compound, space group, system, functional, remark, result, expt.
Sn2RuPdLa, #119, -, PET-MAD-S 1.6 (machine-learned potential), -, average volume per atom 22.5 Å³ per atom, -
antifluorite dipotassium selenide (111), -, 17.2 Å film, DFT-PBE, -, electron affinity (EA) 1.19 eV, -
Fe5Ti3, #229, "Co_Ti, 16.7% Co", DFT-PBEsol, -, "⟨d_NN⟩ (dopant site, 8-fold coordination) 2.464 Å; relative change in volume per atom -0.414 %", -
Ti2ReB2, P4/mbm, -, rSCAN, -, DOS near E_F (about ±0.4 eV) 0.273 states/eV per atom, -
zinc-blende SiGe, F-43m, "(110) surface, 5.9 Å film, hydrogen-capped", WC, -, E_vac − E_VBM 4.42 eV, -
Mg4P2Se, #123, "neutral Va_P, 28-atom cell, from the pure elements", DFT-r2SCAN, -, defect formation enthalpy ΔH_f 0.17 eV, -
beta-tritin tetranitride (0001), #176, 6.9 Å film, DFT-HSE06, -, electron affinity (EA) 5.36 eV, -
SnGe3, P-4m2, -, DFT-PBE, -, DOS near E_F (about ±0.4 eV) 0.086 states/eV per atom; Voigt–Reuss–Hill shear modulus 33.93 GPa; Hill Young's modulus E_H 83.29 GPa; ΔE_mix vs. Fd-3m Ge and Fd-3m Sn 41.55 meV per atom; ν_VRH 0.227; longitudinal wave velocity of the polycrystalline aggregate 4.304 km s⁻¹, -
CuAu-type copper indium selenide, -, "neutral Se_i, 32-atom cell, from the pure elements", DFT-PBEsol, -, defect formation enthalpy ΔH_f 1.50 eV, -
HfGeSi4N8, #6, -, DFT (LDA), -, formation energy -1.24 eV atom⁻¹, -
Hf3Si3P8, #44, "Ta_Hf (site 1 of 2), 1 in 6", DFT-r2SCAN, -, DOS near E_F (about ±0.4 eV) 0.313 states/eV per atom, -
CuNiCo2, #25, "Pt_Cu, 12.5% Pt", DFT-PBEsol, -, "lattice constant a 2.473 Å; lattice parameter b 4.069 Å; cell length c 4.280 Å; ⟨d_NN⟩ (dopant site, 12-fold coordination) 2.518 Å; relative change in volume per atom 1.329 %", -
Rh2FeMn, #225, -, PET-OMat-S (machine-learned potential), -, bulk modulus B 199 GPa, -
NbTiC2 (10-10), #166, 4.5 Å film, DFT-r2SCAN, doubtful: it includes the strain energy of another functional's geometry, E_surf 4.15 J/m2, -
AgCu3O2, #166, -, DFT-PBE, -, average volume per atom 14.7 Å³ per atom, -
Pd3Pt2Ti3Si8, #6, "neutral Pt_Pd (6-fold site), 32-atom cell, from the pure elements", DFT-r2SCAN, doubtful: it includes the strain energy of another functional's geometry, defect formation enthalpy ΔH_f -0.43 eV, -
Al3In3SbP2As3 (10-10), #157, 12.4 Å film, DFT-PBEsol, -, electron affinity (EA) 4.03 eV, -
SnTiHf4SiGeO16, #47, -, MACE-MPA-0 (machine-learned potential), -, θ_D from elastic constants 539.8 K, -
Ta3WMo3, R3m, "Nb substituting for Ta (site 3 of 3), under -2.25% of biaxial strain in the (0001) plane, 1 in 12", DFT-PBEsol, -, DOS near E_F (about ±0.4 eV) 0.494 states/eV per atom, -
Cd2Al5, I4/mmm, -, PW91, -, DOS near E_F (about ±0.2 eV) 0.368 states/eV per atom, -
WSiGe, #153, -, SevenNet-l3i5 (machine-learned potential), -, average volume per atom 14.4 Å³ per atom, -
AlB2N2P, #44, -, DFT-PBEsol, -, average volume per atom 13.1 Å³ per atom, -
rock-salt lead monotelluride, -, "neutral Va_Pb, 32-atom cell, Te-rich", DFT-PBEsol, doubtful, defect formation enthalpy ΔH_f 1.37 eV, -
CdSrGeTe4, -, "(100)-oriented slab, about 13 Å thick (on the ordered crystal's own axes), with S for the outermost Te", DFT (LDA), -, electron affinity (EA) 4.85 eV, -
m-lanthanum orthoniobate (010), -, 11.4 Å film, DFT-PBE, doubtful: it includes the strain energy of another functional's geometry, E_surf 0.88 J/m2, -
GeSi3C3Sn, Cm, -, DFT-PBEsol, -, mean interatomic distance between silicon and its 3 nearest neighbouring atoms 1.952 Å, -
Al2InScO6, #164, "Ge_Al, 1 in 6", SevenNet-0+D3(BJ) (machine-learned potential), -, energy of substitution 4.47 eV, -
cobalt(II) aluminate spinel, -, -, LDA+U, -, largest on-site spin moment 2.646 μB, "ordered moment = 1.9 μB (spinel, for Co, 3 K, neutron powder diffraction)"
Ni3CoSi4, #146, "Al_Si (next to 1 Co, 6 Ni and 6 Si), 25% Al", revPBE, "doubtful: the average over energy may be far from the value at the Fermi level itself, and can even change the other way", DOS near E_F (about ±0.4 eV) 0.337 states/eV per atom, -
Al3In2GaSe6, -, sheet, DFT-PBE, doubtful, E_vac − E_VBM 5.82 eV, -
ScInGa2O6, P-3m1, "Cd substituting for Ga, 1 in 6", r²SCANh, -, theoretical max. energy gap near E_F 2.520 eV; theoretical HOMO-LUMO gap 0.818 eV; total spin magnetic moment of the cell 1 μB; largest on-site spin moment 0.314 μB, -
ordered Ta0.4Nb0.6N, #187, "C_N (next to 3 Nb and 3 Ta), 6.67% C", DFT-PBE, doubtful, DOS near E_F (about ±0.4 eV) 0.181 states/eV per atom, -